Simulation summary

BaMgPt2Zn [I-4m2]
functional: r2SCAN
cell length a: 4.307 angstrom
c lattice constant: 11.66 angstrom

Sr3SiN3 [R-3]
functional: GLLB-SC
calculated band gap E_g: 0.79 eV

Sr3Al2Si2 (strontium aluminum silicide) [#12], cadmium substituting for aluminum, 1/10 substitution
functional: HSE06
N(E) within ~0.4 eV of E_F: 0.238 states/eV per atom

Co-Ni-Cu compound CoNi2Cu [#123], (1 1 0) facet, d_slab = 5.2 Å
functional: r2SCAN
surface energy σ: 2.37 J m⁻²

In2GaAs3 [C2221], (110) surface, 11.3 Å film
functional: PBEsol
average distance from each atom to its closest neighbor: 2.575 angstrom
distance between the top and bottom atomic planes of the slab: 9.934 angstrom
min. internuclear distance: 2.473 angstrom

Rb2PdF3Br(1 1 0) surface [#38], d_slab = 7.2 Å
functional: r2SCAN
remark: doubtful: the cells may differ in a second way, such as a distortion that only some of them made, so their differences needn't come from the stated change
EA: 3.16 eV

BaSrPtO3 (barium strontium platinum oxide) [#12], (1 0 0) facet, d_slab = 19.4 Å
functional: HSE06
average distance from each atom to its closest neighbor: 2.213 angstrom
distance between the top and bottom atomic planes of the slab: 17.11 angstrom
min. internuclear distance: 2.012 angstrom

Mn-Rh-Ga compound MnRh2Ga [#225], cobalt substituting for manganese, 1/8 substitution
functional: r2SCAN+rVV10
N(E) within ~0.4 eV of E_F: 0.479 states/eV per atom
degree of spin polarisation around E_F: 49.06 %
net spin magnetic moment per cell: 34.85 μ_B
highest spin magnetic moment among all atomic sites: 3.857 μ_B

vanadium phosphide (VP) [#109]
functional: CHGNet 0.3.0 (machine-learned potential)
mean atomic volume: 13.3 Å^3/atom
expt.: VP (P63/mmc): volume 13.62 Å³/atom (diffraction)

B2 PdAl [#221], cadmium substituting for palladium, 1/16 substitution
functional: PBEsol
N(E) within ~0.4 eV of E_F: 0.318 states/eV per atom

α′-Ag3In
functional: PBEsol
N(E) within ~0.4 eV of E_F: 0.291 states/eV per atom

Mg-Au-Ag compound Mg2Au3Ag4 [#12], (0 0 1) facet, d_slab = 8.1 Å
functional: LDA
N(E) within ~0.2 eV of E_F: 0.324 states/eV per atom